Compound	Space group	Case	Functional	Result	expt.
Ba2AmTiO6	P4/mmm	-	DFT (r2SCAN)	shear modulus 79 GPa; Young's modulus 201 GPa	-
PdCrF6	P-1	-	r2SCAN+U	net moment 0.00 μB/atom	-
(30-31)-oriented Ni3Sn-type Rh3Mo surface	-	-	DFT (r2SCAN)	surface energy 2.75 J/m2	-
AlCaGe2	P-3m1	-	linear response in r2SCAN	electron-phonon coupling λ 0.13	-
Rh3Ca2Ge	R-3m	-	DFT (r2SCAN)	spin polarisation of the current, negative for the minority spin 0.00 %; lowest plasma frequency of any direction 3.75 eV; highest plasma frequency of any direction 5.00 eV; resistivity times mean free path 15.0 10⁻¹⁶ Ω m²; resistivity times mean free path, along the best axis 11.6 10⁻¹⁶ Ω m²; resistivity times mean free path, along the worst axis 17.7 10⁻¹⁶ Ω m²	-
PrHfSbO6	P312	-	DFT (r2SCAN)	bulk modulus 145 GPa	-
AlMoFe2	Fm-3m	-	DFT (r2SCAN)	largest atomic moment 2.23 μB; magnetisation 0.00 T; size of the spin polarisation at Fermi level 0.00 %; lead of parallel spins over the best other order -266 meV per magnetic atom	-
LuZnGaO4	R3m	-	an optimally tuned hybrid (PBE-based)	tuned share of exact exchange at short range 28.7 %; spread of the Wannier function that it's tuned on 1.12 Å²	-
ordered Hf0.5Zr0.5O2	P21/c	temperature: 300, grain: 20, mass of: Hf, mass: 91.2	Boltzmann equation in r2SCAN, with Hf's mass set to 91.2	mean lattice thermal conductivity at 300 K by the Boltzmann equation in r2SCAN, with one element's mass changed 17.22 W/(m K); lattice thermal conductivity in its best direction at 300 K by the Boltzmann equation in r2SCAN, with one element's mass changed 21.20 W/(m K); lattice thermal conductivity in its worst direction at 300 K by the Boltzmann equation in r2SCAN, with one element's mass changed 15.06 W/(m K); ratio of the best direction's lattice thermal conductivity to the worst's at 300 K by the Boltzmann equation in r2SCAN, with one element's mass changed 1.41; mean lattice thermal conductivity with one isotope of each element at 300 K by the Boltzmann equation in r2SCAN, with one element's mass changed 17.38 W/(m K); mean width of the phonons, as a share of their frequency, at 300 K by the Boltzmann equation in r2SCAN, with one element's mass changed 1.95 %	-
(21-31)-oriented Sc3Si5 surface	P-62m	-	DFT (r2SCAN)	surface energy 1.16 J/m2	-
Hf3CN2	Immm	(010) surface	DFT (r2SCAN)	work function 2.36 eV	-
N	R-3c	-	HSE06 with spin-orbit coupling	spin splitting at the conduction edge in HSE06 0.000 meV; band gap with spin-orbit coupling in HSE06 9.72 eV; spin splitting at the valence edge in HSE06 0.000 meV; linear coefficient of the valence edge's spin splitting in HSE06 0.00 eV Å; linear coefficient of the conduction edge's spin splitting in HSE06 0.00 eV Å; excess of the least direct gap over the band gap with spin-orbit coupling in HSE06 0.07 eV	N2 (Pa-3): optical gap 8.5 eV (film, 6 K, VUV absorption)